Zn₂Sn₂S₃Se (P3m1) by DFT (LDA) => enthalpy of formation -0.50 eV atom⁻¹
Nb₂CSi (Pmc2₁) by DFT (PBEsol) => average DOS within approximately ±0.2 eV of the Fermi level 0.367 states/eV per atom
rutile stannic oxide, pressure: 5 GPa by DFT (PBE) => stiffness matrix element C33 406.5 GPa, stiffness matrix element C44 89.22 GPa [measured: SnO2 (P42/mnm) at ambient pressure: C33 = 449.6 GPa (single crystal), C44 = 103.1 GPa (single crystal, 300 K)]
TaN (P63/mmc) by PET-MAD-S 1.6 (machine-learned potential) => volume 10.6 A^3/atom [measured: volume = 9.89 Å³/atom (diffraction)]
Sn₂PtSc (P4/mmm) by WC (remark: doubtful) => mean Fermi velocity ⟨v_F⟩ 6.057 10⁵ m/s
TaWSe4 (P-6m2), -1% uniaxial strain along [11-20] by PBE+D3(BJ) => average DOS within approximately ±0.2 eV of the Fermi level 0.437 states/eV per atom, E(ε) − E(0) 1.132 meV atom⁻¹, uniaxial stress (+ tensile, − compressive) -1.703 GPa
K2GeF6 (P-3m1), -1.5% uniaxial strain along [0001] by DFT (LDA) => calculated electronic band gap 6.19 eV
TaHfSi₄ (Pmma) by SevenNet-0 (machine-learned potential) => G_Hill 49.76 GPa, Hill-averaged Young's modulus 135.0 GPa
Cu₅MgO₆ (P3m1) by DFT (PBE) => volume 11.8 A^3/atom
Sc3SnC (Pm-3m) by DFT (PBEsol) => theoretical density 4.890 g/cm^3, average nearest-neighbour interatomic distance 2.428 angstrom, a 4.484 angstrom, average distance from the Sc site to its 2 nearest neighbors 2.242 angstrom [measured: a = 4.516 Å (cubic antiperovskite)]
HfZr3N4 (P4/mmm) by SevenNet-l3i5 (machine-learned potential) => volume 12.1 A^3/atom
Ru₂NbTa (P4mm), pressure: 8 GPa by DFT (PBEsol) (remark: doubtful: the average over energy may be far from the value at the Fermi level itself, and can even change the other way) => average DOS within approximately ±0.4 eV of the Fermi level 0.859 states/eV per atom
WTaB₄ (P6̄m2) by DFT (PBE) => average DOS within approximately ±0.4 eV of the Fermi level 0.228 states/eV per atom
Bi₂S₃ (bismuth trisulfide), sheet, -2% equibiaxial in-plane strain by DFT (r2SCAN) => E_vac − E_VBM 6.05 eV
Ni₂AuCoSi₄ (Pm), -3% (001) biaxial strain, out-of-plane dimension fixed by GFN1-xTB (tight binding) (remark: doubtful: it relaxed to a cell whose proportions differ from the given one's by over 8%) => E(ε) − E(0) 21.02 meV atom⁻¹, half-trace of the in-plane stress tensor (compression negative) -8.715 GPa
NiFe₂ (P3̄m1), (0001) in-plane biaxial strain of +2% by EAM (force field) => E(ε) − E(0) 7.947 meV atom⁻¹, half-trace of the in-plane stress tensor (compression negative) 5.220 GPa